GdGe₂Ni₂ (space group I4/mmm, tetragonal)
functional: PET-OMat-S (machine-learned potential)
volume: 16.4 Å³ per atom

wurtzite ZnSe (space group P63mc)
functional: r²SCAN
volume: 22.8 Å³ per atom
experimental value: volume = 22.39 Å³/atom (diffraction)

Mg3Zn2O5 (space group R-3m), -1% uniaxial strain along [1-100]
functional: SevenNet-l3i5 (machine-learned potential)
volume: 9.8 Å³ per atom

Mn₅Si₃ (space group P6₃/mcm, hexagonal), -1.5% (0001) biaxial strain
functional: GGA-PBE
volume: 11.1 Å³ per atom
experimental value: unstrained Mn5Si3 (P63/mcm): volume = 12.38 Å³/atom (diffraction)

CO₄Si (space group F4̄3m, cubic)
functional: GGA-PBEsol
volume: 13.4 Å³ per atom

AuPt (space group P4/mmm, tetragonal), -0.5% (110) biaxial strain
functional: PET-OMAD-S (machine-learned potential)
volume: 15.9 Å³ per atom

PTa (space group P6̄m2, hexagonal), under 10 GPa pressure
functional: GGA-PBEsol
volume: 14.9 Å³ per atom

α-Cr₂O₃
functional: DFT-LDA
volume: 8.9 Å³ per atom
experimental value: volume = 9.64 Å³/atom (diffraction)